DFT results

When Ag2O (Pn-3m) is measured, the formation enthalpy is -31 kJ/mol, or -0.107 eV/atom (298 K, Kubaschewski thermochemical tables). Calculations on cuprite-type Ag2O with HSE06 hybrid DFT yield a formation energy of -0.1 eV/atom.
With r2SCAN meta-GGA, we obtain for SrB2O3F2 [P212121] a formation energy of -3.2 eV/atom.
In experiments on CaCl2O8 (Pbca), the formation enthalpy is -737 kJ/mol (298.15 K). With r2SCAN meta-GGA, we obtain for CaCl2O8 [C2/m] a formation energy of -0.7 eV/atom.
Calculations on magnesium cobalt nickel boride (MgCoNi2B2) [P6222] (no spin) with r2SCAN meta-GGA yield a formation energy of -0.3 eV/atom.
Calculations on rubidium cobalt iodide (Rb2CoI4) [P21/m] with r2SCAN+U+rVV10 yield a formation energy of -1.1 eV/atom.
With r2SCAN+rVV10, we obtain for potassium silver barium sulfide (KAg3BaS3) [P-6c2] a formation energy of -0.9 eV/atom.
Calculations on Ti2SnS5 [C2/m] with r2SCAN+rVV10 yield a formation energy of -1.2 eV/atom.
With r2SCAN+U, we obtain for AuFeBiLaO6 [Pc] a formation energy of -1.8 eV/atom.